Computed values

- rock-salt silver chloride, +3% equibiaxial strain in (110): PET-OMAD-S (machine-learned potential) volume 20.5 Å³ per atom; vs experiment: unstrained AgCl (Fm-3m): volume 21.33 Å³/atom (diffraction)
- marcasite iron disulfide in Pnnm: r²SCAN (remark: without LO-TO splitting) top zone-centre optical mode 457 cm^-1; vs experiment: highest zone-centre phonon 455 cm⁻¹ (Raman scattering)
- SnSi4C5 in P3m1, +0.75% biaxial strain in the (0001) plane: GGA-PBEsol volume 11.6 Å³ per atom
- zinc-blende gallium nitride in F-43m, at a pressure of 4.5 GPa: GFN1-xTB (tight binding) (remark: without LO-TO splitting) top zone-centre optical mode 437 cm^-1; vs experiment: GaN (F-43m) at ambient pressure: highest zone-centre phonon 552 cm⁻¹
- ZrNb3O8 (zirconium niobium oxide) in P2/m: GGA-PBEsol volume 12.0 Å³ per atom
- MoTe4Br in P-1, at a pressure of 4 GPa: r²SCAN+D3(BJ) effective mass of electrons 0.34 m0
- zinc-blende cadmium selenide in F-43m, +3% [001] uniaxial strain: PET-OMat-S (machine-learned potential) lowest optical phonon frequency at Γ (imaginary shown as negative) 151.9 cm^-1
- VPd3Ni2SiGe2 in Pm, +2.4% biaxial strain in the (001) plane, other dimensions held: GGA-PBEsol calculated VBM–CBM gap 0.00 eV
- Sc6InN7 (scandium indium nitride) in R-3m, +2.25% axial strain along [11-20] at fixed cross-section: GGA-PBE (remark: doubtful: the gap is so narrow that the bands may be inverted) effective mass of electrons 0.36 m0
- Nb2InC MAX phase in P63/mmc, -0.75% biaxial strain in the (11-20) plane: r²SCAN density of states within about 0.2 eV of the Fermi energy 0.431 states/eV per atom, strain-induced change in total energy 2.144 meV atom⁻¹, avg. in-plane stress (+ = tension) -2.692 GPa
- Hf2Ti3N5 (hafnium titanium nitride) in R-3m, +1% [11-20] uniaxial strain: GGA-PBE length of lattice vector c 37.48 Å, ρ 8.987 g/cc, average nearest-neighbor distance ⟨dNN⟩ 2.173 Å, shortest Hf–neighbor distance in the first coordination shell 2.213 Å, longest center-to-vertex distance in the Hf coordination polyhedron 2.228 Å, mean strain normal to the load axis -0.236 %
- ε-titanium monoxide: LDA (remark: doubtful) density of states within about 0.2 eV of the Fermi energy 0.136 states/eV per atom
- Cu4TiS4 (copper titanium sulfide) in I-42m, (001) plane strained biaxially by -4.5%, remaining dimensions unchanged: GGA-PBEsol strain-induced change in total energy 51.08 meV atom⁻¹, avg. in-plane stress (+ = tension) -11.80 GPa
- LaYAl2O6 (lanthanum yttrium aluminum oxide) in P4/mmm: GGA-PBE E_f -3.21 eV/atom
- Ta8Nb2C5 (tantalum niobium carbide) in C2/m: GGA-PBEsol lowest optical phonon frequency at Γ (imaginary shown as negative) 82.91 cm^-1
- hafnium oxide in P3_121: mBJ calculated VBM–CBM gap 6.90 eV; vs experiment: HfO2 (amorphous): band gap 5.7 eV (electron energy loss spectroscopy)